First-principles data

Q: What does HSE06 give for Sc3InGa2Al4P10 (C2)?
A: The mean atomic volume is 22 A^3/atom.

Q: What does rev-vdW-DF2 give for COS (R3m) (+1% biaxial strain in the (10-10) plane)?
A: The mean atomic volume is 21 A^3/atom.

Task: estimate the rev-vdW-DF2 result for STe3VW (P3m1, no. 156) (alternating spin-up and spin-down (0001) planes).
Answer: mean atomic volume 23 A^3/atom

Task: estimate the LDA result for Hg3MgSe4 (R3m, no. 160).
Answer: mean atomic volume 28 A^3/atom

Task: estimate the PET-OMAD-S (machine-learned potential) result for Ge3Se5Sn2 (Immm, no. 71).
Answer: mean atomic volume 23 A^3/atom

Task: estimate the PBEsol result for Hf3N4 (C2/m, no. 12).
Answer: mean atomic volume 13 A^3/atom
In experiments on Hf3N4 (I-43d), the volume is 10.75 Å³/atom (diffraction).

Q: What does PBEsol give for S4SeSr6Te (C2/m, no. 12)?
A: The mean atomic volume is 29 A^3/atom.

Q: What does PBEsol give for CuGaNi2 (P4/mmm, no. 123)?
A: The mean atomic volume is 11 A^3/atom.